Simulation summary

Formula; Space group; Case; measured; Theory; Remark; Atomic volume [Å³/atom]
Sr2CuCl4I2; #139; at 3 GPa; -; DFT-LDA; -; 27.4
CuP2SbSe6; #163; (11-20)-plane biaxial strain: +1.6%; -; PBE+D3(BJ); -; 23.9
Ge2ZrSiO6; Pmm2; -; -; r²SCAN; -; 12.4
Pb2Ti2P3F3; #47; (001)-plane biaxial strain: -3%; -; GGA-PBEsol; -; 16.7
α-Ta5Si3; I4/mcm; -; volume = 15.44 Å³/atom (diffraction); PET-OMAD-S (machine-learned potential); -; 15.6
Cu7Zn; #10; (001)-plane biaxial strain: +0.8%; -; GGA-PBE; -; 12.4
Ga6AlAs7; #160; -1.5% strain applied along the [1-100] axis; -; PET-OMAD-S (machine-learned potential); -; 22.6
Cu2CoSiS4; I-42m; at 5 GPa; Cu2CoSiS4 (I-42m) at ambient pressure: volume = 17.87 Å³/atom (diffraction); MACE-MPA-0 (machine-learned potential); -; 16.7
Hg2PCl; #160; -; -; PET-MAD-S 1.6 (machine-learned potential); -; 28.4
HfZrSnSiO8; #47; -; -; GGA-PBEsol; -; 11.4
Sc5In2GaN8; #8; +1.5% strain applied along the [100] axis; -; GGA-PBEsol; -; 11.5
HfRhGe; #189; (0001)-plane biaxial strain: +0.75%; -; r²SCAN; -; 16.3
Dy2CoGe2; C2/m; -; -; GGA-PBE; -; 19.8
HfWO5; #107; -; -; SevenNet-0+D3(BJ) (machine-learned potential); -; 19.6
MgVGeO5; P-1; -; -; PBE+U; -; 10.9
Cu2Cd3P10; #160; -; -; PET-OMat-S (machine-learned potential); -; 19.9
NaMgAs; #129; (001)-plane biaxial strain: -1.5%; unstrained NaMgAs (P4/nmm): volume = 23.18 Å³/atom (diffraction); PET-OMAD-S (machine-learned potential); -; 22.3
Au4SSe; Amm2; -; -; GGA-PBE; -; 25.6
IrAgCuIn; #47; -; -; SevenNet-0 (machine-learned potential); -; 16.2
cubic ZrO2; Fm-3m; -; volume = 11.34 Å³/atom (diffraction); DFT-LDA; -; 10.7
LiMnS2; #166; (10-10)-plane biaxial strain: -1.5%; -; GGA-PBE; not the ground state; 15.9
InGa3Se3S; #156; at 3 GPa; -; DFT-LDA; -; 22.2
Sn2Ge2SeTe3; #6; -; -; rev-vdW-DF2; -; 29.0
Cd6ZnS7; I-4m2; -2% biaxial strain in the (110) plane; -; DFT-LDA; -; 22.9
HfP2S6; #43; (001)-plane biaxial strain: -0.5%; -; PET-MAD-S 1.6 (machine-learned potential); -; 27.3
Mg3ZnO4; #221; (001)-plane biaxial strain: +1%; -; GGA-PBE; -; 9.9
tetragonal CaTiO3; I4/mcm; -; volume = 11.76 Å³/atom (298 K, diffraction); GGA-PBE; -; 11.5
K2InBiI6; #225; -; -; AM05; -; 49.4
RuZr2N3; #164; -; -; GGA-PBE; -; 11.2
L10 CoNi; #123; -; -; MEAM (force field); -; 11.0
CsCl-type CaPd; Pm-3m; -; -; RPBE; -; 23.2
In3ScN4; #156; -; -; r2SCAN+rVV10; -; 15.1